[DFT (PBEsol)] Hf2TiWSi8 (C222, No. 21), applied [001]–[100] shear of +1.12%: density of states N(E) averaged over approximately E_F ± 0.4 eV = 0.305 states/eV per atom
[PBE+D3(BJ)] NbWS4 (P-6m2, No. 187), (0001) in-plane biaxial strain of +1.5%: unit-cell parameter a = 3.272 Å, c-axis lattice parameter = 11.95 Å, crystallographic density D_x = 6.069 g/cc, mean NN distance = 2.445 Å, shortest bond length from Nb to its first coordination sphere = 2.459 Å, distance from Nb to its farthest first-shell neighbor = 2.459 Å
[DFT (PBEsol)] K2TaBiO6 (Amm2, No. 38): bulk modulus B_0 = 112 GPa
[PET-OMat-S (machine-learned potential)] Mg6Zn2AlN (P4/mmm): stiffness matrix element C44 = 1.40 GPa
[DFT (r2SCAN)] Ta (Fm-3m): density of states N(E) averaged over approximately E_F ± 0.2 eV = 1.100 states/eV per atom, average v_F = 5.860 10⁵ m/s
[DFT (r2SCAN)] Ga2B3P5 (Imm2, No. 44): electron band mass = 0.36 mₑ
[DFT (PBE)] SnSi3CGe3 (Cm, No. 8), under uniaxial strain of -0.75% in the [010] direction: energy difference ΔE with respect to the unstrained lattice = 0.247 meV/atom, σ (uniaxial, tension positive) = -0.434 GPa
[MACE-MPA-0 (machine-learned potential)] TiW (Cmmm, No. 65), (010) in-plane biaxial strain of -0.8% (remark: without LO-TO splitting): highest optical phonon frequency at Γ = 226 cm^-1
[HSE06@PBE] wurtzite GaN (P63mc), +4.5% biaxial strain in the (0001) plane, other dimensions held: theoretical E_g^dir = 2.141 eV; vs experiment: unstrained GaN (P63mc): band gap = 3.39 eV (300 K)
[PBE+D3] BiSbSeTe2 (C2/m, No. 12), +3% (100) biaxial strain, out-of-plane dimension fixed: energy difference ΔE with respect to the unstrained lattice = 16.47 meV/atom, half-trace of the in-plane stress tensor (compression negative) = 2.484 GPa
[PBE0] ordered Al0.375Ga0.625N (Pmm2, No. 25): theoretical band gap = 3.86 eV
[PET-MAD-S 1.6 (machine-learned potential)] Ru4GeC3 (R3m, No. 160) (remark: doubtful: it relaxed to a cell whose proportions differ from the given one's by over 8%; without LO-TO splitting): highest optical phonon frequency at Γ = 698 cm^-1
[PBE+U] Gd3Pt5Pd2As4 (C2/m, No. 12): total magnetic moment per atom = 0.00 Bohr magnetons per atom
[MACE-MPA-0 (machine-learned potential)] Ba4CaSn5O15 (P4/mmm): stiffness matrix element C44 = 75.62 GPa, ν_VRH = 0.251, v_L (polycrystal) = 6.116 km s⁻¹, speed of sound (shear waves, polycrystal) = 3.527 km s⁻¹, Debye temperature Θ_D from the average sound velocity = 479.2 K
[DFT (PBE)] rock-salt ScN: volume per atom = 11.5 Å³/atom; vs experiment: volume = 11.46 Å³/atom (diffraction)
[MACE-MPA-0+D3(BJ) (machine-learned potential)] La2Si2O7 (Fd-3m, No. 227), under uniaxial strain of -1.6% in the [001] direction: energy difference ΔE with respect to the unstrained lattice = 2.291 meV/atom, σ (uniaxial, tension positive) = -4.067 GPa
[GFN1-xTB (tight binding)] GeSi3 (P2/m), -1% uniaxial strain along [100] (remark: doubtful: the gap is so narrow that the bands may be crossed or inverted): theoretical band gap = 0.08 eV
[PW91] D023 MnPd3 (I4/mmm), spins ferromagnetic: largest local spin magnetic moment μ_spin = 4.008 μB; vs experiment: MnPd3 (I4/mmm): ordered moment = 4 μB (powder, for Mn, neutron diffraction)
[DFT (r2SCAN)] CaCrSi2O7 (Cmcm, No. 63): largest local spin magnetic moment μ_spin = 2.040 μB
[DFT (PBEsol)] rock-salt BaS (Fm-3m): electron band mass = 0.44 mₑ
[DFT (PBE)] Ga3P2N (Cc, No. 9), +3% strain along the [100] axis, no transverse cell relaxation: theoretical band gap = 0.82 eV
[PBE+D3(BJ)] ordered WSe1.25Te0.75 (Cm, No. 8), under uniaxial strain of +1.5% in the [001] direction: theoretical E_g^dir = 1.017 eV
[r2SCAN+SOC] HfNb2N3 (I4/mmm, No. 139): density of states N(E) averaged over approximately E_F ± 0.2 eV = 0.313 states/eV per atom
[rev-vdW-DF2] AlB4N5 (Cm) (remark: without LO-TO splitting): highest optical phonon frequency at Γ = 1457 cm^-1